Calculated properties

revTPSS gives LiSi2N3(110) surface (Cmc21, orthorhombic) (film 9.2 angstroms in thickness) an E_vac − E_VBM of 5.42 eV.

revPBE predicts that Sn2GeSeTe2(11-20) surface (P3m1, trigonal) (film 6.4 angstroms in thickness) has an E_vac − E_VBM of 4.34 eV.

PBE+D3(BJ) gives a sheet of Hf2TiSnS8 (P2/m, monoclinic) (1 ML) an E_vac − E_VBM of 6.29 eV.

HSE06 hybrid DFT predicts that hexagonal diamond Si(11-20) surface (slab thickness 9.5 Å, H-passivated) has an E_vac − E_VBM of 5.16 eV.

HSE06@PBE gives B1 PbSe(001) surface (film 15.3 angstroms in thickness) an E_vac − E_VBM of 4.63 eV.

PBE0@PBE gives C(111) surface (Fd-3m, cubic) (slab thickness 18.5 Å, H-passivated) an E_vac − E_VBM of 4.33 eV.

r2SCAN meta-GGA predicts that InAlGaAs3(110) surface (C2221, orthorhombic) (film 11.0 angstroms in thickness) has an E_vac − E_VBM of 4.68 eV.

PBE0@PBE predicts that zincblende InP(110) surface (F-43m, cubic) (film 6.2 angstroms in thickness) has an E_vac − E_VBM of 5.93 eV. Measurements on the (110) surface of InP (F-43m) find an ionisation energy of 5.69 eV (zincblende, (110) face, 300 K, photoemission).

HSE06 hybrid DFT gives HgZnSe2(11-20) surface (R3m, rhombohedral) (film 8.3 angstroms in thickness) an E_vac − E_VBM of 6.12 eV.

PBE+D3(BJ) predicts that a sheet of Sn2SSe3 (P21/m, monoclinic) (2L) has an E_vac − E_VBM of 5.94 eV.

DFT (PBEsol) gives the (11-20) surface of InGaPSb (P3m1) (4.2 Å film) an E_vac − E_VBM of 5.34 eV.

rev-vdW-DF2 predicts that Al4P3As(010) surface (Cm, monoclinic) (film 5.9 angstroms in thickness) has an E_vac − E_VBM of 5.67 eV.

B3LYP gives CaCrO4(110) surface (I41/amd, tetragonal) (film 5.2 angstroms in thickness) (remark: doubtful) an E_vac − E_VBM of 8.74 eV.

r2SCAN meta-GGA gives LiScS2(11-20) surface (P-6m2, hexagonal) (film 4.3 angstroms in thickness) an E_vac − E_VBM of 5.77 eV.

DFT-LDA gives a sheet of Mo2SSe3 (Cm, monoclinic) (2L) (remark: doubtful) an E_vac − E_VBM of 5.00 eV.

HSE06@PBE gives a (11-20) slab of akimotoite (MgSiO3) (R-3, rhombohedral) (film 7.1 angstroms in thickness) an E_vac − E_VBM of 7.99 eV.

optB86b-vdW gives a sheet of CoCl2 an E_vac − E_VBM of 6.47 eV.

r2SCAN meta-GGA predicts that the (11-20) surface of GaAlP2 (P3m1) (5.8 Å film) has an E_vac − E_VBM of 5.97 eV.

PBE+D3(BJ) predicts that a sheet of CdI2-type HfS2 (5L) has an E_vac − E_VBM of 6.25 eV.

DFT (PBEsol) predicts that In5PAs4(11-20) surface (R3m, rhombohedral) (film 6.4 angstroms in thickness) has an E_vac − E_VBM of 4.97 eV.

DFT (PBEsol) predicts that S-site Sb in a sheet of In2SeS (11.1% Sb-doped) (remark: doubtful) has an E_vac − E_VBM of 5.86 eV.

DFT (PBE) predicts that rhombohedral perovskite LaGaO3(11-20) surface (film 8.4 angstroms in thickness) has an E_vac − E_VBM of 6.08 eV.

LAK predicts that β-Si3N4(0001) surface (film 7.2 angstroms in thickness) has an E_vac − E_VBM of 5.94 eV.

DFT (PBEsol) gives Ga2NAs(11-20) surface (R3m, rhombohedral) (film 5.4 angstroms in thickness) an E_vac − E_VBM of 4.94 eV.

HSE06 hybrid DFT predicts that the (11-20) surface of Al2PAs (R3m) (3.9 Å film) has an E_vac − E_VBM of 6.31 eV.

vdW-DF-cx predicts that GeSiO4(110) surface (C2221, orthorhombic) (film 15.2 angstroms in thickness) has an E_vac − E_VBM of 8.35 eV.

DFT (PBE) gives a (0001) film of Ge3N4 (slab thickness of about 8 Å) an E_vac − E_VBM of 5.92 eV.

PBE+D3 gives 3C-AlN(110) surface (film 12.4 angstroms in thickness) an E_vac − E_VBM of 5.72 eV. Experimentally, AlN (P63mc) has an ionisation energy of 9.5 eV (air-exposed epitaxial film, unchanged after sputter and anneal, synchrotron ARUPS).

r2SCAN meta-GGA predicts that a sheet of ZrSSe has an E_vac − E_VBM of 6.15 eV.

r²SCAN+rVV10 predicts that a (110) film of BP (slab thickness of about 11 Å) has an E_vac − E_VBM of 5.79 eV.

r²SCAN0 gives Pb4S2SeTe(11-20) surface (R3m, rhombohedral) (film 8.8 angstroms in thickness) an E_vac − E_VBM of 5.58 eV.

DFT-LDA gives the (001) surface of rock-salt SnSe (Fm-3m) (14.9 Å film) an E_vac − E_VBM of 4.31 eV. Measurements on SnSe (orthorhombic (GeS-type, Pnma)) find an ionisation energy of 4.92 eV ((100) face, XPS secondary cut-off).